Computed values

## cubic perovskite BaFeO3, wavelength: 633, thickness: 10
r2SCAN+U, from the optical spectrum results
ωp,intra: 3.13 eV

## tetragonal Ti2NbBi [#123]
r2SCAN+rVV10, from the optical spectrum results
ωp,intra: 3.86 eV

## rhombohedral Ca2Cu7 [#166]
r2SCAN, from the optical spectrum results
ωp,intra: 4.68 eV

## tetragonal yttrium nickel borocarbide (YNi2B2C) [#139], wavelength: 633, thickness: 10
PBEsol, from the optical spectrum results
ωp,intra: 4.59 eV
observed: plasma energy = 4.25 eV (by reflectance and electron energy loss)

## monoclinic V6SiC3 [#11]
r2SCAN, from the optical spectrum results
ωp,intra: 2.64 eV

## Zr3SiN [Cmcm], wavelength: 633, thickness: 10
r2SCAN, from the optical spectrum results
ωp,intra: 3.32 eV

## orthorhombic BaLaCu10 [#47]
r2SCAN, from the optical spectrum results
ωp,intra: 4.29 eV

## trigonal NbTeSe [#156]
r2SCAN, from the optical spectrum results
ωp,intra: 1.37 eV

## tetragonal NdNi2Si2 [#139]
r2SCAN+rVV10, from the optical spectrum results
ωp,intra: 4.99 eV

## rhombohedral Sr6Nb7O21 [#148]
r2SCAN+rVV10, from the optical spectrum results
ωp,intra: 3.81 eV

## Y4Bi3Te [R-3m]
r2SCAN, from the optical spectrum results
ωp,intra: 3.14 eV

## ThHf4N6 [Cmcm]
r2SCAN+rVV10, from the optical spectrum results
ωp,intra: 3.68 eV

## orthorhombic Sc6Fe2In [#71]
r2SCAN, from the optical spectrum results
ωp,intra: 1.60 eV

## trigonal CaLaPt2P2 [#164]
r2SCAN, from the optical spectrum results
ωp,intra: 3.94 eV

## orthorhombic Y3Cu4Si4 [#71]
r2SCAN, from the optical spectrum results
ωp,intra: 3.14 eV

## monoclinic Sc6GeTe5 [#12]
r2SCAN+rVV10, from the optical spectrum results
ωp,intra: 3.07 eV